First-principles data

Crystal  Symmetry  System  Method  Remark  Calculated energy band gap [eV]  lab value
CdI2-type magnesium iodide  -  -  PBEsol+D3  -  3.4  -
TiRuO4  Pmn2_1  -2.25% uniaxial strain along [001]  DFT-PBE  -  0.0  -
ordered Mg0.5Zn0.5O  P3m1  -  DFT-PBE  -  1.7  Mg0.5Zn0.5O (alloy): band gap 4.5 eV (film)
GaS  R3m  +1.2% uniaxial strain along [0001]  PBE0@PBE  -  3.0  GaS (3-layer polytype, R3m): band gap 2.53 eV (nanostructure, optical)
TaGeSi  I4mm  +1.5% biaxial strain in the (001) plane, other dimensions held  DFT-r2SCAN  -  0.0  unstrained TaGeSi (phase not stated): band gap 0 eV (metallic, no gap)
ordered Sc0.8Al0.2N  R-3m  -  DFT-PBE  doubtful: the gap is so narrow that the bands may be crossed or inverted  0.1  -
sodalite-type Cd4Al6O12S  -  -1% uniaxial strain along [111]  PBE+D4  -  2.7  -
SiSbAsO7  P6_3  +0.8% biaxial strain in the (11-20) plane  HSE06@PBE  -  3.8  -
GeSi5C5Sn  Cm  -  SCAN  -  0.0  -
BeLa2Sb2S  P-6m2  on the lattice of BeLa2Sb2Se  DFT-HSE06  -  1.0  -
ytterbium  Fm-3m  -  DFT-PBEsol  -  0.0  Yb (phase not stated): band gap 0 eV (a metal, no gap)
Li2ZrMoO4  P-6m2  -1.5% biaxial strain in the (0001) plane  DFT-PBE  -  0.0  -
ordered GeTe0.5Se0.5  -  free-standing 2D crystal, +2% uniaxial strain along a shortest lattice vector, other dimensions held  HSE06@PBE  doubtful: the k-points may have missed a band edge, or a crossing of bands  1.3  -
wurtzite InP  P63mc  -  HSE03  -  1.1  InP (P63mc): band gap 1.42 eV (nanostructure, 300 K, photoluminescence)
α-tungsten monoboride  -  +1.6% biaxial strain in the (001) plane  WC  -  0.0  unstrained WB (I41/amd): band gap 0 eV (a metal, no gap)
LiAgF2  I4_1/amd  -  rev-vdW-DF2  -  0.4  -
zirconium oxide  P4_2/nmc  -  GW (G0W0 from PBE)  -  5.5  band gap 5.8 eV (tetragonal)
ordered Ga0.5In1.5O3  R3  -  DFT-r2SCAN  -  2.0  -
SrAg2Si2  I4/mmm  -  WC  -  0.0  -
LiAg2Cd  Fm-3m  on the lattice of MgAg2Cd  DFT-PBE  -  0.0  -
gallium(III) nitride  -  -  GW (G0W0 from PBE)  -  2.8  band gap 3.39 eV (2H, direct)
TiGeO4  P-4m2  on the lattice of HfGeO4  GW (G0W0 from PBE)  -  2.1  -
ordered Sn0.125Ge0.875  Pmm2  -  DFT-PBE  -  0.0  Sn0.125Ge0.875 (alloy, Fd-3m): band gap 0.46 eV (film, 295 K, photoluminescence peak)
ordered Sn0.75Ge0.25O2  I-42m  -  RPBE  -  0.9  -
Sc4AlGaN6  P4/nmm  -1.5% biaxial strain in the (100) plane  DFT-PBEsol  doubtful: the gap is so narrow that the bands may be crossed or inverted  0.1  -
KScHf2O6  Amm2  -  DFT-HSE06  -  5.1  -
CrFeO3  R-3  -  DFT-PBE  doubtful: the gap is so narrow that the bands may be crossed or inverted  0.1  CrFeO3 (alloy, R-3c): band gap 1.67 eV (diffuse reflectance at room temperature)
sodium antimonite  R-3m  -  DFT-r2SCAN  -  0.4  -
Ti2Ru4RhAl3  P4mm  -2.25% biaxial strain in the (110) plane  SCAN  -  0.0  -
geikielite (magnesium metatitanate)  -  +2% biaxial strain in the (0001) plane  PBE0  -  5.8  unstrained MgTiO3 (R-3): band gap 3.7 eV (298 K)
ordered Sn0.2Ge0.8Te  Cm  +2.4% biaxial strain in the (001) plane, other dimensions held  HSE06@PBE  doubtful: the step to a band edge, which was taken from another method's bands, may not hold here  0.8  -
lithium ferrophosphate  Fdd2  spins alternating (001) planes  HSEsol  -  3.7  -